First-principles data

compound & space group & case & method & remark & result & experiment \\
\hline
SrPtIn$_2$(001) surface & Cmcm, No. 63 & 8.0 Å slab & PET-OMat-S (machine-learned potential) & - & surface energy 0.74 J/m2 & - \\
CaAlSi & - & (11-20) film, about 10 Å thick (on the ordered crystal's own axes) & r2SCAN meta-GGA & - & work function 4.21 eV & - \\
LaRu$_2$P$_2$(101) surface & I4/mmm, No. 139 & 11.3 Å slab & r2SCAN meta-GGA & - & density of states within about 0.2 eV of the Fermi level 0.636 states/eV per atom & - \\
TaC & - & (001) thin film, thickness of about 11 Å, with substitution of the outermost Ta by Nb & DFT (PBE) & - & work function 3.58 eV & - \\
fluorite-type Al$_2$Cu(110) surface & - & 12.3 Å slab & DFT (PBE) & - & density of states within about 0.2 eV of the Fermi level 0.400 states/eV per atom & - \\
Na$_4$Mg$_4$Sb$_3$P & Cm, No. 8 & - & BLYP & - & mean electron effective mass 0.12 m_e & - \\
ε-FeSi & P213 & Co substituting for Fe, 25% Co & DFT-LDA & doubtful: the moment doesn't fit the electron count, so bands are partly filled on this k-mesh & net spin moment of the cell 2.065 μB; largest spin moment on one atom 0.637 μB & - \\
RuAl$_2$(110) surface & I4/mmm, No. 139 & 17.7 Å slab & DFT (PBEsol) & - & work function 4.52 eV & - \\
Hg$_2$SiO$_4$ & Fddd, No. 70 & - & PBE+D3(BJ) & - & calculated smallest direct gap 1.491 eV & - \\
HfZrCl8 & P2 & - & PBE0@PBE & - & calculated band gap 5.98 eV & - \\
IrAl3 & P63/mmc & - & DFT (PBE) & - & lattice constant a 4.298 Å; lattice constant c 7.798 Å & c = 7.756 Å (Na3As type) \\
SbPO$_5$ & C2/c, No. 15 & - & SevenNet-l3i5 (machine-learned potential) & - & volume 12.9 Å³/atom & volume = 12.35 Å³/atom (diffraction) \\
Mg$_3$NiC$_4$(010) surface & Immm, No. 71 & 8.6 Å slab & r2SCAN meta-GGA & - & calculated smallest direct gap 0.585 eV & - \\
Hf$_2$VRh(110) surface & P4/mmm, No. 123 & 9.1 Å slab & DFT (PBEsol) & - & surface energy 2.11 J/m2 & - \\
TaWS3Se & P3m1 & Bi substituting for Se (next to 3 W), 1 in 6 & r2SCAN+D3(BJ) & - & substitution energy 2.52 eV & - \\
Ta2W2Se5Te3 & P3m1 & - & optB88-vdW & doubtful & density of states within about 0.4 eV of the Fermi level 0.422 states/eV per atom & - \\